Computed values

According to PBE, SnGeBiSb3Te8 (space group Pm) has a volume of 32.1 Å³/atom. According to Stillinger-Weber (force field), ordered HgS0.5Te0.5 (space group P3m1) has a volume of 29.0 Å³/atom. According to r²SCAN, Ta5VN6 (space group P-6) has a volume of 11.1 Å³/atom. According to MACE-MPA-0+D3(BJ) (machine-learned potential), RuAl2 (space group I4/mmm) has a volume of 13.4 Å³/atom. At the PBEsol level, ordered PtS0.5Te0.5 (space group P2_1/m) shows a volume of 20.3 Å³/atom. At the MACE-MPA-0 (machine-learned potential) level, Ba2Ti2S5O (space group I4/mmm) shows a volume of 21.0 Å³/atom. At the SevenNet-l3i5+D3(BJ) (machine-learned potential) level, ordered MgSi0.25Ge0.75N2 (space group P1) shows a volume of 11.5 Å³/atom. At the PBEsol level, ordered YAl1.5In0.5N3 (space group C2/m) shows a volume of 11.0 Å³/atom. According to PET-OMat-S (machine-learned potential), NiAs-type SnCu (space group P63/mmc) has a volume of 19.4 Å³/atom. In experiments on it, the volume is 19.33 Å³/atom (diffraction). According to PET-OMat-S (machine-learned potential), Ga2Al2BiAs3 (space group Fmm2) has a volume of 25.8 Å³/atom. According to MACE-MPA-0 (machine-learned potential), CoIr2 (space group P-3m1) has a volume of 13.6 Å³/atom. According to CHGNet 0.3.0 (machine-learned potential), ordered Si0.75Ge0.25 (space group P-4m2) has a volume of 21.2 Å³/atom. According to r²SCAN, NbPSe (space group Immm) has a volume of 17.6 Å³/atom. In the lab, NbPSe (Immm) shows a volume of 17.15 Å³/atom (diffraction). According to PBE, ordered In0.4Ga0.4Al0.2As (space group Cm) has a volume of 25.9 Å³/atom. At the r²SCAN level, ZnSnAsP (space group Cc) shows a volume of 23.9 Å³/atom. According to PBEsol, B2 TiRu has a volume of 14.1 Å³/atom. Experiment gives it a volume of 14.47 Å³/atom (diffraction). According to PBE+D3(BJ), ordered Hf0.75Zr0.25Se2 (space group P2/m) has a volume of 24.3 Å³/atom. According to PBEsol, HfSi (space group P6_3/mmc) has a volume of 19.5 Å³/atom. In experiments on HfSi (Pnma), the volume is 16.97 Å³/atom (diffraction). At the PBE level, Zr2Ti2VN5 (space group Immm) (remark: not the ground state) shows a volume of 10.6 Å³/atom. According to SevenNet-l3i5 (machine-learned potential), Th4As3PTe4 (space group I-42m) has a volume of 27.3 Å³/atom. According to revPBE, Hf3As2S3 (space group P-62m) has a volume of 21.1 Å³/atom. According to PET-OMAD-S (machine-learned potential), TaReSi4 (space group P-1) has a volume of 13.6 Å³/atom. According to PBEsol, Ti2CO (space group R-3m) has a volume of 9.8 Å³/atom. According to PBEsol, ordered Ti3Ta0.5Nb0.5Si4 (space group Cmmm) has a volume of 14.5 Å³/atom. According to PBEsol, RuVO4 (space group P2_1/c) has a volume of 9.1 Å³/atom. According to SevenNet-0 (machine-learned potential), AlB2-type MgB2 (space group P6/mmm) has a volume of 9.6 Å³/atom. When it is measured, the volume is 9.68 Å³/atom (diffraction). At the PBEsol level, Ga2C3N6 (space group R-3c) shows a volume of 11.5 Å³/atom. At the SevenNet-0 (machine-learned potential) level, Lu5Sc3Te (space group P-62m) shows a volume of 27.0 Å³/atom. At the PET-MAD-S 1.6 (machine-learned potential) level, ScNbC2 (space group R-3m) shows a volume of 11.9 Å³/atom. At the LDA level, ordered Hf0.5Ti0.5O2 (space group I-4m2) (remark: doubtful) shows a volume of 12.3 Å³/atom. At the PBEsol level, ordered In0.8Al0.2As0.4Sb0.6 (space group Cm) shows a volume of 30.9 Å³/atom. At the SevenNet-l3i5 (machine-learned potential) level, fluorite-type Al2Cu (space group Fm-3m) shows a volume of 16.2 Å³/atom. Experimentally, Al2Cu (I4/mcm) has a volume of 14.96 Å³/atom (diffraction).